GePb₂Se₂Te (P3m1), constrained to the Pb₂SnSe₂Te lattice by GGA-PBEsol => lowest optical phonon at the zone centre (negative if imaginary) 37.60 cm⁻¹
TiNiCuSi2 (I-4m2), on the lattice of ZrNiCuSi2 by r²SCAN (remark: without LO-TO splitting) => highest zone-center phonon frequency 526 cm⁻¹
AsGaTe₂ (R3̄m) by AM05 => formation energy -0.07 eV per atom
CuFeHf₂ (Fm3̄m) by AM05 => lowest optical phonon at the zone centre (negative if imaginary) 131.1 cm⁻¹
MoV₃ (Fm3̄m) by MS-PBEl => volume 13.9 Å³ per atom
LaSi₆Sr₂ (P6/mmm) by PET-OMat-S (machine-learned potential) => bulk modulus 52 GPa
VPd2 (Immm), -1.6% uniaxial strain along [001] by MEAM (force field) => volume 14.4 Å³ per atom [expt.: unstrained VPd2 (Immm): volume = 14.18 Å³/atom (diffraction)]
tantalum monoxide (TaO) (R3̄m), at p = 4 GPa by GGA-PBEsol => density of states within about 0.2 eV of the Fermi level 0.419 states/eV per atom, mean Fermi velocity 7.931 10⁵ m/s
Ga3BP4 (P-4m2), +0.75% biaxial strain in the (001) plane by rSCAN => theoretical band gap 0.89 eV
Al6NP2As3 (P3m1) by GGA-PBEsol => volume 19.8 Å³ per atom
Mg₃O₄Zn (Cmmm), (001) in-plane biaxial strain of +2%, no out-of-plane cell relaxation by GGA-PBEsol => theoretical smallest direct gap 3.080 eV
Bi₂OSr₄ (I4mm) by DD-RSH-CAM+SOC => theoretical smallest direct gap 1.149 eV